Crystal & Symmetry & System & experiment & Theory & Remark & Result \\
\hline
orthorhombic YTlBr$_{4}$ & Cmmm & +1.5% uniaxial strain along [001] & - & HSE06@PBE & - & computed band gap 4.01 eV \\
hcp Co & - & - & density = 8.9 g/cm³ (α, hexagonal), a = 2.507, c = 4.069 Å (X-ray diffraction) & DFT-PBEsol & - & density 9.467 g/cm3; ⟨d$_{NN}$⟩ 2.435 Å; lattice parameter a 2.455 Å; lattice parameter c 3.961 Å; mean Co-site bond distance (CN = 12) 2.445 Å \\
trigonal Zr$_{5}$TiN$_{6}$ & P$\bar{3}$m1 & - & - & DFT (LDA) & - & N(E) within ~0.4 eV of E$_{F}$ 0.343 states/eV per atom \\
tetragonal Cr$_{6}$Co$_{16}$Si$_{7}$ & I4/mmm & - & - & DFT-PBE & - & net spin moment 0.00 μB per atom \\
hexagonal KMnI$_{3}$ & P6$_{3}$/mmc & - & - & SevenNet-l3i5 (machine-learned potential) & - & volume 39.6 Å³/atom \\
hexagonal MgScInC & P$\bar{6}$m2 & - & - & rev-vdW-DF2 & doubtful: it includes the strain energy of another functional's geometry & formation energy per atom -0.16 eV/atom \\
AlF3 & Pm-3m & - & AlF3 (R-3c): static permittivity = 6 & DFT-PBEsol & - & static ε$_{r}$ 4.7 \\
orthorhombic Si$_{2}$GeO$_{6}$ & C222 & +2% biaxial strain in the (010) plane & - & DFT-PBEsol & - & total energy per atom referenced to zero strain 6.255 meV per atom; mean in-plane stress (negative in compression) 3.535 GPa \\
CsSnBrI$_{2}$ perovskite & P4/mmm & -1.5% biaxial strain in the (001) plane & - & DFT-PBEsol & doubtful & total energy per atom referenced to zero strain 3.345 meV per atom \\
tetragonal ZrTi$_{2}$N$_{3}$ & I4/mmm & -2% biaxial strain in the (001) plane & - & DFT-PBEsol & without LO-TO splitting & highest-frequency Γ mode without LO–TO splitting 662 cm-1 \\
hexagonal ordered CuSe$_{0.5}$Te$_{0.5}$ & P$\bar{6}$m2 & - & - & DFT (LDA) & - & volume 17.9 Å³/atom \\
GaP & - & - & volume = 20.24 Å³/atom (diffraction) & DFT-PBE & - & volume 20.9 Å³/atom \\
tetragonal Sr$_{2}$TiSnO$_{6}$ & P4/mmm & - & - & DFT-PBE & - & computed band gap 1.96 eV \\
tetragonal ordered FeS$_{0.5}$Se$_{0.5}$ & P4/nmm & - & - & DFT-PBEsol & doubtful & N(E) within ~0.2 eV of E$_{F}$ 0.641 states/eV per atom \\
Ag1 La1 O6 V2 & P4/mmm, tetragonal & pressure: 8 GPa & - & DFT-PBE & - & lattice parameter a 3.796 Å; lattice parameter c 7.603 Å; density 6.738 g/cm3; ⟨d$_{NN}$⟩ 2.038 Å; mean V-site bond distance (CN = 6) 1.904 Å \\
NbC & P63/mmc & - & - & DFT (LDA) & - & min. optical phonon freq. at Γ (imag. as negative) 244.5 cm-1 \\
orthorhombic PrCoP$_{4}$ & Pbam & - & - & DFT-PBE & - & volume 19.0 Å³/atom \\
orthorhombic SnGeSSe & Pmc2$_{1}$ & +1% uniaxial strain along [001] & - & rev-vdW-DF2 & - & volume 24.1 Å³/atom \\
defect chalcopyrite CdIn$_{2}$Se$_{4}$ & - & - & band gap = 1.3 eV (β, indirect, absorption edge) & PBE0@PBE & - & computed band gap 2.31 eV \\
Chevrel-phase NaMo$_{6}$Se$_{8}$ & - & at 8 GPa & - & DFT-PBEsol & - & dilatation ΔV/V -10.05 % \\
CaZnAsI & P3m1 & - & - & revPBE+D3(BJ) & doubtful: it includes the strain energy of another functional's geometry & formation energy per atom -0.73 eV/atom \\
rhombohedral AlBN$_{2}$ & R3m & - & - & DFT (r2SCAN) & - & volume 8.2 Å³/atom \\
tetragonal Fe$_{6}$PtNi & P4/mmm & - & - & MACE-MPA-0 (machine-learned potential) & - & C$_{44}$ 122.0 GPa; ν$_{H}$ 0.355; longitudinal sound speed in the polycrystalline material 5.385 km/s; transverse elastic wave velocity in the polycrystal 2.552 km/s; θ$_{D}$^el 368.7 K \\
TlAlH4 & I4/mcm & +4.5% biaxial strain in the (001) plane, other dimensions held & - & hybrid DFT (HSE06) & - & computed band gap 1.00 eV \\
tetragonal ordered Cd$_{0.2}$Zn$_{0.8}$Se & I$\bar{4}$m2 & -1% uniaxial strain along [001] & - & DFT-PBE & - & lattice parameter a 4.127 Å; lattice parameter c 28.99 Å; density 5.170 g/cm3; ⟨d$_{NN}$⟩ 2.506 Å; min. Zn–1NN distance 2.486 Å; distance from zinc to the furthest atom in its first coordination sphere 2.492 Å \\
Ge$_{3}$S$_{2}$Se$_{4}$ & - & nanosheet, on the lattice of Sn3S2Se4 & - & DFT (r2SCAN) & doubtful & ionization potential (IP) 6.76 eV \\
SnPbGe2 & P-4m2 & - & - & DFT-PBEsol & - & formation energy per atom 0.16 eV/atom \\
rhombohedral ScNbCS & R3m & -2.4% uniaxial strain along [0001], other dimensions held & - & DFT-PBE & - & N(E) within ~0.2 eV of E$_{F}$ 0.298 states/eV per atom; average Fermi velocity 3.358 10⁵ m/s \\
trigonal Sc$_{5}$RuN$_{6}$ & P$\bar{3}$m1 & - & - & PET-OMat-S (machine-learned potential) & - & volume 11.2 Å³/atom \\
monoclinic HfGeSiO$_{6}$ & P2 & - & - & DFT-PBEsol & - & electron effective mass m* 0.66 m_e \\
MnZn & Pm-3m & - & Mn0.50Zn0.50 (alloy, β1, CsCl type, Pm-3m): ordered moment = 3.4 μB (for Mn, canted, total Mn moment, neutron diffraction) & optB86b-vdW & - & N(E) within ~0.2 eV of E$_{F}$ 0.583 states/eV per atom; average Fermi velocity 2.955 10⁵ m/s; spin polarization ratio near the Fermi energy -45.76 %; maximum site-projected spin moment 2.792 Bohr magnetons \\
rock-salt ZrN & Fm$\bar{3}$m & at 10 GPa & ZrN (Fm-3m) at ambient pressure: volume = 11.99 Å³/atom (diffraction) & DFT-PBE & - & volume 11.6 Å³/atom \\